Computed values

Task: estimate the DFT (PBEsol) result for MnSe (manganese(II) selenide) (P6₃/mmc) (-0.5% uniaxial strain parallel to [0001]).
Answer: atomic volume 18 A^3/atom
When unstrained MnSe (P63mc) is measured, the volume is 24.70 Å³/atom (diffraction).

Task: estimate the r2SCAN meta-GGA result for ordered SnS₁.₅Te₀.₅ (C2) (at 0.5 gigapascals).
Answer: atomic volume 31 A^3/atom

Task: estimate the PET-MAD-S 1.6+D3(BJ) (machine-learned potential) result for ordered Sc₀.₅Al₀.₅N (P4/mmm) ((100) in-plane biaxial strain of +3%).
Answer: atomic volume 10 A^3/atom

Task: estimate the Stillinger-Weber (force field) result for ordered ZnS₀.₆Se₀.₄ (R3m).
Answer: atomic volume 21 A^3/atom

Q: What does WC give for PbGeBr₄ (C2/m) (remark: doubtful)?
A: The atomic volume is 29 A^3/atom.

Task: estimate the r2SCAN+D4 result for CuSiO3 (Pmn21) (at 1.5 GPa).
Answer: atomic volume 11 A^3/atom
Measurements on CuSiO3 (R-3) at ambient pressure find a volume of 15.50 Å³/atom (diffraction).

Q: What does PBE+D3(BJ) give for SnPtS2Se2 (P3m1) (+2.4% uniaxial strain along [1-100])?
A: The atomic volume is 22 A^3/atom.

Q: What does PET-MAD-S 1.6 (machine-learned potential) give for In₂BSb₃ (Imm2) (+1.2% uniaxial strain parallel to [001])?
A: The atomic volume is 28 A^3/atom.